Simulation summary

Crystal & Space group & System & Theory & Volume [Å³/atom] & experimental value \\
\hline
Mn3Ge & #223 & - & r2SCAN & 14.0 & - \\
RhMg & #4 & NSP calculation & r2SCAN & 15.9 & RhMg (Pm-3m): volume 14.88 Å³/atom (diffraction) \\
AlV2As3 & #38 & - & r2SCAN+rVV10 & 18.4 & - \\
ZrFe2O4 & #82 & - & r2SCAN & 10.6 & - \\
La-4310 (La4Ni3O10) & #64 & - & r2SCAN & 12.2 & volume 12.16 Å³/atom (diffraction) \\
Ga2SiN3 & #119 & - & r2SCAN & 10.9 & - \\
Ga2SiO3 & #1 & NSP calculation & r2SCAN & 14.5 & - \\
ZnBaO & #129 & - & r2SCAN & 19.2 & - \\
Li3MgNi3RuO8 & P2 & - & HSE06 & 9.1 & - \\
NbAuSbTe4 & #143 & - & r2SCAN+rVV10 & 29.0 & - \\
Zn3NiTe5 & P1 & - & r2SCAN+rVV10 & 27.0 & - \\
LaGeO6P & #14 & - & r2SCAN+rVV10 & 12.3 & - \\